First-principles data

Calculations on an ultrathin sheet of ordered YOBr0.5I0.5 [P4mm, No. 99] (1L) with r²SCAN+D3(BJ)-ATM yield a valence band maximum below the vacuum level of 6.5 eV.
With EV93, we obtain for an ultrathin sheet of CaSb2O4 [C2/m, No. 12] (2-layer-thick film) a valence band maximum below the vacuum level of 4.6 eV.
Calculations on the (100) facet of orthorhombic BeSiN2 (10.0 Å thin film) with PBEsol yield a valence band maximum below the vacuum level of 5.8 eV.
Calculations on a sheet of CuAsO2 [P-1] (2 layers) with LDA+U yield a valence band maximum below the vacuum level of 5.2 eV.
With HSE06, we obtain for the (100) facet of sodium magnesium aluminum selenide (NaMg2AlSe4) [I-42m, No. 121] (9.4 Å thin film) a valence band maximum below the vacuum level of 6.2 eV.
Calculations on the (010) surface of AcLaS4 [Cm] (12.9 Å film) with SCAN yield a valence band maximum below the vacuum level of 4.7 eV.
With PBEsol, we obtain for the (11-20) surface of BeZn2Se2Te [P3m1] (8.0 Å film) a valence band maximum below the vacuum level of 5.6 eV.
Calculations on an ultrathin sheet of ordered W0.4Mo0.6Se2 with TASK yield a valence band maximum below the vacuum level of 5.3 eV.
Calculations on the (11-20) facet of Zn4BeS3Te2 [R3m, No. 160] (3.9 Å thin film) with HSE06 yield a valence band maximum below the vacuum level of 6.4 eV.
Calculations on the (100) facet of Gd2S3-type Sc2O3 [Pnma, No. 62] (8.4 Å thin film) with r²SCAN+rVV10 yield a valence band maximum below the vacuum level of 6.8 eV.
With rVV10, we obtain for the (110) facet of monoclinic NbAlO4 [C2/m, No. 12] (3.6 Å thin film) a valence band maximum below the vacuum level of 7.4 eV.
With mBEEF, we obtain for the (110) facet of lanthanum lutetium aluminum oxide (LaLu2AlO6) [Pmn2_1, No. 31] (9.3 Å thin film) a valence band maximum below the vacuum level of 4.6 eV.
With PBEsol, we obtain for the (001) facet of monazite-type SrSeO4 (3.5 Å thin film) a valence band maximum below the vacuum level of 7.2 eV.
Calculations on the (100) surface of MgZn2Se2Te [Imm2] (6.2 Å film) with HISS yield a valence band maximum below the vacuum level of 6.5 eV.
Calculations on a sheet of Pt3TeS5 [Cm] (2 layers) with r²SCAN+rVV10 (remark: doubtful) yield a valence band maximum below the vacuum level of 4.9 eV.
Calculations on an ultrathin sheet of ordered W0.5Mo0.5S2 [Cmm2, No. 35] (3-layer-thick film) with r²SCAN+D3(BJ) yield a valence band maximum below the vacuum level of 5.5 eV.
Calculations on the (11-20) facet of lithium chloride (LiCl) [P6_3/mmc, No. 194] (10.6 Å thin film) with rMGGAC yield a valence band maximum below the vacuum level of 8.5 eV.
Calculations on the (11-20) facet of ordered Mg0.4Zn0.6S0.2Te0.8 [R3m, No. 160] (4.3 Å thin film) with r²SCAN yield a valence band maximum below the vacuum level of 5.8 eV.
With HSE06, we obtain for the (11-20) facet of ordered AlP0.25As0.25Sb0.5 [P3m1, No. 156] (10.3 Å thin film) a valence band maximum below the vacuum level of 5.4 eV.
With TM, we obtain for the (100) surface of Mg2CdZn2Te5 [I-4m2] (8.9 Å film) a valence band maximum below the vacuum level of 5.5 eV.
With PBEsol, we obtain for the (11-20) facet of Tl2GeF6 [P-3m1, No. 164] (5.8 Å thin film) a valence band maximum below the vacuum level of 7.6 eV.
Measurements on SrSnO3 (Pnma) find an ionisation energy of 8.024 eV (film, 11 nm, in situ UPS). With PBEsol, we obtain for the (11-20) facet of strontium tin oxide (SrSnO3) [R-3c, No. 167] (11.5 Å thin film) a valence band maximum below the vacuum level of 6.2 eV.
Calculations on the (100) facet of ZnYSbO [P4/nmm, No. 129] (4.0 Å thin film) with HSE06 yield a valence band maximum below the vacuum level of 3.8 eV.
Calculations on the (001) surface of InBr2 [Pnna] (5.2 Å film) with PBEsol yield a valence band maximum below the vacuum level of 6.3 eV.